First-principles data

At the r2SCAN meta-GGA level, rhombohedral Ca₃Rh₇Ga₂ [R3̄m] shows a reflectivity (450 nm) of 62 %, a reflectivity (550 nm) of 64 %, a reflectivity (633 nm) of 68 % and a reflectivity (650 nm) of 69 %. At the r²SCAN+rVV10 level, monoclinic La₈As₄Se₃ [C2/m] shows a mean atomic volume of 30.4 A^3/atom. At the HSE06 hybrid DFT level, orthorhombic Sr₂GdO₄ [Pbam] shows a m_e* of 2.30 m_e. According to r²SCAN+rVV10, monoclinic LiTlPbCl₄ [P2₁/m] has a calculated SOC-corrected minimum direct gap of 3.41 eV. At the HSE06 hybrid DFT level, vacancy-ordered double perovskite caesium zirconium chloride shows a calculated bandgap energy of 4.95 eV. As measured, Cs2ZrCl6 (Fm-3m) has an optical gap of 4.77 eV (nanostructure, UV-visible absorption onset). According to r²SCAN shifted to the HSE06 gap, orthorhombic Na₃Dy₂(BO₃)₃ [Amm2] has a RI at 589 nm (along a) of 1.73, a refractive index n along [010] at λ = 589 nm of 1.74 and an index of refraction for c-polarized light (589 nm) of 1.72. According to r2SCAN meta-GGA, tetragonal YPt₆In [P4/mmm] has a nearest-neighbour Pt–In distance of 2.83 Å, a d_NN(Pt–Pt) of 2.83 Å and a nearest-neighbour Y–Pt distance of 2.88 Å. According to r²SCAN with spin–orbit coupling, KSnH [P21/m] has a valence-band spin splitting of 0.00 meV, a valence-band spin-splitting constant of 0.00 eV Å, an energy separation of the spin-split conduction bands of 0.00 meV and a conduction-band spin-splitting coefficient α of 0.00 eV Å.